HSE06@PBE predicts that the AgTlTe (010) surface (Pnma, No. 62) (4.8 Å film) has a calculated electronic band gap of 1.14 eV.
HSE06@PBE gives AlB₂P₂As (P3m1, No. 156) a calculated electronic band gap of 1.20 eV.
DFT (PBEsol) gives CaPbHfTiO6 (Pm) a calculated electronic band gap of 2.70 eV.
DFT (PBEsol) gives NaLiPtH₄ (I4̄m2, No. 119) a calculated electronic band gap of 2.09 eV.
HSE06 hybrid DFT predicts that an isolated sheet of ordered GeS₀.₅Se₀.₅ (Pmc2₁, No. 26) (2 layers) has a calculated electronic band gap of 1.83 eV. When bulk GeS0.5Se0.5 (alloy, Pnma) is measured, the band gap is 1.28 eV (optical absorption).
revPBE predicts that In8Al4P10SbAs (Cm) has a calculated electronic band gap of 0.82 eV.
r2SCAN meta-GGA predicts that the ordered Al₀.₇₅In₀.₂₅P₀.₅Sb₀.₅ (010) surface (Cm, No. 8) (8.4 Å film) has a calculated electronic band gap of 1.38 eV.
DFT (PBE) predicts that a (111)-oriented surface of cubic diamond (C) (8.2 Å film, hydrogen-capped) (remark: doubtful) has a calculated electronic band gap of 3.62 eV. In the lab, bulk C (diamond, Fd-3m) shows a band gap of 5.5 eV (bulk).
HSE06@PBE predicts that HfMoN₂O₂ (C2/m, No. 12) has a calculated electronic band gap of 1.94 eV.
HSE06@PBE gives an isolated sheet of GaS (P6̄m2, No. 187) (2 layers) a calculated electronic band gap of 2.85 eV. Measurements on GaS (beta-GaS, hexagonal layered, P63/mmc) find a band gap of 2.44 eV (few layers, 10.3 nm, spectroscopic imaging ellipsometry).
r2SCANh predicts that ordered TiPtGe₀.₅Si₀.₅ (R3m, No. 160) has a calculated electronic band gap of 1.66 eV.
DFT (PBEsol) predicts that the hexagonal NiTe (101̄0) surface (13.8 Å film) has a calculated electronic band gap of 0.00 eV.